DFT results

According to hybrid DFT (HSE06), an ultrathin sheet of ordered Hf0.5Zr0.5Se0.75S1.25 (+3% biaxial strain in its plane) has a computed energy band gap of 1.9 eV.
At the HSE06@PBE level, an ultrathin sheet of NbReS4 (+4.8% biaxial strain in its plane) shows an ionization potential of 5.7 eV.
According to MACE-MPA-0+D3(BJ) (machine-learned potential), Pb3ZnS4 in R-3m (at 1 GPa) has an average volume per atom of 23 Å3/atom.
At the DFT-PBE level, Li5Bi in R32 shows an average volume per atom of 20 Å3/atom.
At the DFT (LDA) level, boron nitride in P-6m2 (+1% biaxial strain in the (0001) plane) shows an average volume per atom of 9 Å3/atom. As measured, unstrained BN (F-43m) has a volume of 5.91 Å³/atom (diffraction).
According to PBE+U, Sm2MnRhO6 in P21/c has a unit-cell edge length a of 5.457 Å, a lattice constant b of 5.861 Å, a c-axis lattice parameter of 9.195 Å and an angle between the a and c axes of the conventional cell of 124.7 degrees.
At the PET-MAD-S 1.6 (machine-learned potential) level, TiAlAs in Fdd2 (+3.6% biaxial strain in the (001) plane) shows an average volume per atom of 17 Å3/atom.
At the SevenNet-0 (machine-learned potential) level, ordered Ba0.5Ca0.5HfO3 in P4/mmm shows an elastic constant C44 of 68.22 GPa, a ν_H of 0.271, a longitudinal acoustic velocity (polycrystalline average) of 6.226 km s⁻¹, a polycrystalline shear wave velocity of 3.491 km s⁻¹ and a Θ_D (elastic) of 476.4 K.